According to GLLB-SC, a two-dimensional crystal of ordered SnSe0.75Te0.25 (+1.5% biaxial strain in its plane) has a calculated smallest direct gap of 2.000 eV. At the PBEsol level, Hg2Mg2S3Te [P4mm] shows a density of states within about 0.2 eV of the Fermi level of 0.184 states/eV per atom. At the PBEsol level, Ag12Ga3Sn [P4/mmm] shows a formation energy of 0.0 eV/atom. At the PBEsol+DMFT level, Mn4Co2GaSi [P-4m2] (-1.2% biaxial strain in the (001) plane) shows a largest lasting moment of a d shell in the paramagnet of 2.688 μB and a largest instantaneous moment of a d shell of 3.047 μB. At the MACE-MPA-0 (machine-learned potential) level, ordered K0.6Na0.4Br [I4/mmm] shows an elastic constant C44 of 6.59 GPa, a Poisson's ratio (Hill average) of 0.277, a longitudinal speed of sound in a polycrystal of 3.143 km/s, a transverse speed of sound in a polycrystal of 1.745 km/s and an elastic Debye temperature of 178.4 K. At the LDA level, Ni3GeS4 [Pc] (remark: doubtful: it includes the strain energy of another functional's geometry) shows a formation energy of -0.5 eV/atom. At the r2SCAN level, Na3LuCl6 [R3] shows a formation energy of -2.3 eV/atom. At the r2SCAN level, SmMn2Sn2 [I4/mmm] (on the lattice of SmMn2Ge2) shows a density of states within about 0.2 eV of the Fermi level of 1.400 states/eV per atom, a spin polarisation near the Fermi level of 40.19 % and a largest spin moment on one atom of 5.319 μB. According to PBEsol, CsCrS2O8 [P-3] has a volume of 15 Å³/atom. According to r2SCAN, TiNbSi2As2 [P4mm] has a density of states within about 0.2 eV of the Fermi level of 0.293 states/eV per atom, a shear modulus (Hill average) of 105.5 GPa, a Young's modulus (Hill average) of 255.4 GPa, an elastic constant C11 of 281.0 GPa, an elastic constant C12 of 85.71 GPa and an elastic constant C13 of 71.22 GPa. At the HSE06 level, AuIn2 [Fm-3m] (+1.5% uniaxial strain along [111], other dimensions held) shows a density of states within about 0.2 eV of the Fermi level of 0.308 states/eV per atom and a mean Fermi velocity of 13.76 10⁵ m/s. According to r2SCAN, CoPtNi2Si5 [Imm2] has a formation energy of -0.3 eV/atom. According to r2SCAN, Ga2SiSe [Aem2] has a volume of 23 Å³/atom. At the EAM (force field) level, Co2Cu7 [P-31m] shows a volume of 12 Å³/atom. At the HSE06 level, BaCaSr2Zn2Bi4 [Cm] (+1.5% biaxial strain in the (001) plane) shows a calculated band gap of 0.3 eV. At the r2SCAN+SOC level, AgAuGa2Te8 [P-1] (remark: doubtful: it includes the strain energy of another functional's geometry) shows a formation energy of -0.1 eV/atom. At the HISS level, Fe3CoPdMn [P3m1] shows a density of states within about 0.2 eV of the Fermi level of 0.342 states/eV per atom, a spin polarisation near the Fermi level of -44.37 % and a largest spin moment on one atom of 3.917 μB. According to SevenNet-0 (machine-learned potential), SrCaAu2F8 [I422] has a lowest optical phonon at the zone centre (negative if imaginary) of 68.94 cm⁻¹. At the r2SCAN level, PuCo2 [Fd-3m] (remark: doubtful) shows a volume of 15 Å³/atom. In the lab, PuCo2 (Fd-3m) shows a volume of 14.55 Å³/atom (diffraction). According to PET-MAD-S 1.6 (machine-learned potential), CsRbF4 [C2/m] has an energy relative to the Cmmm order of -8.313 meV/atom. According to LDA, CaZrP2O8 [C2/m] (remark: doubtful: it includes the strain energy of another functional's geometry) has a formation energy of -3.1 eV/atom. At the PET-OMAD-S (machine-learned potential) level, Ga6AlN2As5 [Cm] shows a volume of 19 Å³/atom. According to r2SCAN, MgCu2SiSSe3 [Cm] (-1.6% biaxial strain in the (001) plane) has a volume of 21 Å³/atom. At the LDA level, Sc2CuAl3 [P3m1] shows a volume of 17 Å³/atom.